Simulation summary

AgAuSn (#160) was studied in PBEsol, where its elastic constant C13 equals 90.78 GPa, its elastic constant C33 equals 153.3 GPa, its elastic constant C44 equals 36.45 GPa, its Poisson's ratio (Hill average) equals 0.400, its longitudinal speed of sound in a polycrystal equals 3.103 km/s and its transverse speed of sound in a polycrystal equals 1.266 km/s.
TiTaGe₂ (#166) was studied in PBEsol, where its elastic constant C13 equals 125.6 GPa, its elastic constant C33 equals 171.4 GPa, its elastic constant C44 equals 105.4 GPa, its Drude plasma energy (mean over directions) equals 4.208 eV, its Drude plasma energy (in the basal plane) equals 4.335 eV and its Drude plasma energy (along c) equals 3.942 eV.
Within PBEsol, MoRhAl₂ (#123) is found to have an elastic constant C13 of 141.4 GPa, an elastic constant C33 of 317.7 GPa, an elastic constant C44 of 118.3 GPa, a Drude plasma energy (mean over directions) of 6.257 eV, a Drude plasma energy (in the basal plane) of 5.692 eV and a Drude plasma energy (along c) of 7.256 eV.
ZnGeN₂ (#166) was studied in PBEsol, where its elastic constant C13 equals 95.15 GPa, its elastic constant C33 equals 422.4 GPa, its elastic constant C44 equals 54.64 GPa, its Poisson's ratio (Hill average) equals 0.297, its longitudinal speed of sound in a polycrystal equals 6.959 km/s and its transverse speed of sound in a polycrystal equals 3.740 km/s.
Within r²SCAN, HfMoN (P3m1) is found to have an elastic constant C13 of 150.1 GPa, an elastic constant C33 of 446.6 GPa, an elastic constant C44 of 103.8 GPa, a Drude plasma energy (mean over directions) of 4.600 eV, a Drude plasma energy (in the basal plane) of 4.482 eV and a Drude plasma energy (along c) of 4.829 eV.
defect chalcopyrite HgGa₂S₄ (#82) was studied in PBEsol, where its elastic constant C13 equals 34.25 GPa, its elastic constant C33 equals 60.79 GPa, its elastic constant C44 equals 33.22 GPa, its Poisson's ratio (Hill average) equals 0.266, its longitudinal speed of sound in a polycrystal equals 3.785 km/s and its transverse speed of sound in a polycrystal equals 2.139 km/s.
TaRuNiAl (#99) was studied in PBEsol, where its elastic constant C13 equals 201.0 GPa, its elastic constant C33 equals 251.9 GPa, its elastic constant C44 equals 91.23 GPa, its Drude plasma energy (mean over directions) equals 4.681 eV, its Drude plasma energy (in the basal plane) equals 4.746 eV and its Drude plasma energy (along c) equals 4.547 eV.
TiW₂ (#139) was studied in PBEsol, where its elastic constant C13 equals 167.0 GPa, its elastic constant C33 equals 340.2 GPa, its elastic constant C44 equals 50.84 GPa, its Poisson's ratio (Hill average) equals 0.370, its longitudinal speed of sound in a polycrystal equals 4.623 km/s and its transverse speed of sound in a polycrystal equals 2.097 km/s.
Within PBEsol, hexagonal Li₃Sb (#194) is found to have an elastic constant C13 of 1.75 GPa, an elastic constant C33 of 76.53 GPa, an elastic constant C44 of 16.35 GPa, a Poisson's ratio (Hill average) of 0.172, a longitudinal speed of sound in a polycrystal of 4.539 km/s and a transverse speed of sound in a polycrystal of 2.856 km/s.
alpha-Sc was studied in PBEsol, where its elastic constant C13 equals 29.80 GPa, its elastic constant C33 equals 105.9 GPa, its elastic constant C44 equals 32.62 GPa, its Poisson's ratio (Hill average) equals 0.250, its longitudinal speed of sound in a polycrystal equals 5.720 km/s and its transverse speed of sound in a polycrystal equals 3.304 km/s. As measured, Sc (P63/mmc) has a C13 of 29.4 GPa (295 K, measured values compiled by Hearmon), a C33 of 107 GPa (single crystal), a C44 of 27.2 GPa (α, close-packed hexagonal, single crystal, 300 K), a Poisson's ratio of 0.28 (α), a longitudinal speed of sound of 5.57 km/s and a transverse speed of sound of 3.07 km/s (polycrystal, transducer transit time).
InGa₂P₃ (#119) was studied in PBEsol, where its elastic constant C13 equals 57.76 GPa, its elastic constant C33 equals 120.3 GPa, its elastic constant C44 equals 55.60 GPa, its Poisson's ratio (Hill average) equals 0.263, its Vickers hardness (empirical estimate) equals 6.633 GPa and its longitudinal speed of sound in a polycrystal equals 5.557 km/s.
BeCdZnTe₃ (#156) was studied in PBEsol, where its elastic constant C13 equals 30.41 GPa, its elastic constant C33 equals 99.10 GPa, its elastic constant C44 equals 19.16 GPa, its Poisson's ratio (Hill average) equals 0.304, its longitudinal speed of sound in a polycrystal equals 3.716 km/s and its transverse speed of sound in a polycrystal equals 1.972 km/s.
4H-Au (#194) was studied in r²SCAN, where its elastic constant C13 equals 128.4 GPa, its elastic constant C33 equals 188.8 GPa, its elastic constant C44 equals 15.06 GPa, its Poisson's ratio (Hill average) equals 0.436, its longitudinal speed of sound in a polycrystal equals 3.111 km/s and its transverse speed of sound in a polycrystal equals 1.048 km/s. Experiment gives Au (Fm-3m) a Poisson's ratio of 0.425 (300 K). Experiment gives Au (phase not stated) a longitudinal speed of sound of 3.24 km/s (plate (bulk) velocity) and a transverse speed of sound of 1200 m/s (from measured elastic properties).
PdPtGe (#119) was studied in PBEsol, where its elastic constant C13 equals 160.8 GPa, its elastic constant C33 equals 198.7 GPa, its elastic constant C44 equals 54.65 GPa, its Drude plasma energy (mean over directions) equals 6.776 eV, its Drude plasma energy (in the basal plane) equals 5.552 eV and its Drude plasma energy (along c) equals 8.723 eV.
Ir₂CuAl (#123) was studied in PBEsol, where its elastic constant C13 equals 212.4 GPa, its elastic constant C33 equals 353.3 GPa, its elastic constant C44 equals 158.4 GPa, its Poisson's ratio (Hill average) equals 0.318, its longitudinal speed of sound in a polycrystal equals 5.148 km/s and its transverse speed of sound in a polycrystal equals 2.659 km/s.
ordered In₀.₅Al₀.₅P (#156) ((0001) biaxial strain, ε = +1.6%) was studied in PBEsol, where its elastic constant C13 equals 35.56 GPa, its elastic constant C33 equals 141.7 GPa, its elastic constant C44 equals 30.81 GPa, its energy relative to the unstrained cell equals 5.689 meV/atom, its mean in-plane stress, positive in tension equals 2.449 GPa and its Poisson's ratio (Hill average) equals 0.272.
Within PBEsol, Sc2GaN3 (I4/mmm) is found to have an elastic constant C13 of 137.2 GPa, an elastic constant C33 of 366.4 GPa, an elastic constant C44 of 155.3 GPa, a Poisson's ratio (Hill average) of 0.220, a longitudinal speed of sound in a polycrystal of 8.792 km/s and a transverse speed of sound in a polycrystal of 5.267 km/s.
Within PBEsol, CuAu-ordered InGaP2 (P-4m2) (+2% biaxial strain in the (001) plane) is found to have an elastic constant C13 of 52.43 GPa, an elastic constant C33 of 98.69 GPa, an elastic constant C44 of 51.49 GPa, an energy relative to the unstrained cell of 5.847 meV/atom, a mean in-plane stress, positive in tension of 2.039 GPa and a Poisson's ratio (Hill average) of 0.259.
RuNiGe₂ (#123) was studied in PBEsol, where its elastic constant C13 equals 156.6 GPa, its elastic constant C33 equals 263.3 GPa, its elastic constant C44 equals 39.40 GPa, its Poisson's ratio (Hill average) equals 0.388, its longitudinal speed of sound in a polycrystal equals 5.125 km/s and its transverse speed of sound in a polycrystal equals 2.189 km/s.
Within PBE+D3(BJ), brucite (MgH₂O₂) is found to have an elastic constant C13 of 14.15 GPa, an elastic constant C33 of 77.73 GPa, an elastic constant C44 of 29.17 GPa and a Poisson's ratio (Hill average) of 0.199. When it is measured, the C13 is 12 GPa (brucite, trigonal, single crystal, 300 K, Brillouin scattering), the C33 is 46.3 GPa (brucite, trigonal, single crystal, 300 K, Brillouin scattering) and the C44 is 21.7 GPa (brucite, trigonal, single crystal, 300 K, Brillouin scattering).
ZrNbSi₂ (#166) was studied in r²SCAN, where its elastic constant C13 equals 112.1 GPa, its elastic constant C33 equals 178.7 GPa, its elastic constant C44 equals 99.64 GPa, its Drude plasma energy (mean over directions) equals 3.792 eV, its Drude plasma energy (in the basal plane) equals 4.008 eV and its Drude plasma energy (along c) equals 3.320 eV.
Within PBEsol, NiAs-type ScTe is found to have an elastic constant C13 of 66.76 GPa, an elastic constant C33 of 109.6 GPa, an elastic constant C44 of 68.67 GPa, a Drude plasma energy (mean over directions) of 3.223 eV, a Drude plasma energy (in the basal plane) of 2.930 eV and a Drude plasma energy (along c) of 3.741 eV.
Within PBE+D3(BJ), berndtite (SnS₂) (#164) ((0001) biaxial strain, ε = -0.5%) is found to have an elastic constant C13 of 13.67 GPa, an elastic constant C33 of 30.49 GPa, an elastic constant C44 of 10.76 GPa and a Poisson's ratio (Hill average) of 0.237. Experimentally, unstrained SnS2 (2H (also labelled 1T), trigonal berndtite, P-3m1) has a C33 of 39 GPa (single crystal, 295 K, rho*v_L^2 from time-domain Brillouin scattering velocity).
Within PBEsol, BaAlSiH (#156) is found to have an elastic constant C13 of 27.55 GPa, an elastic constant C33 of 63.89 GPa, an elastic constant C44 of 44.81 GPa, a Poisson's ratio (Hill average) of 0.192, a longitudinal speed of sound in a polycrystal of 5.242 km/s and a transverse speed of sound in a polycrystal of 3.236 km/s.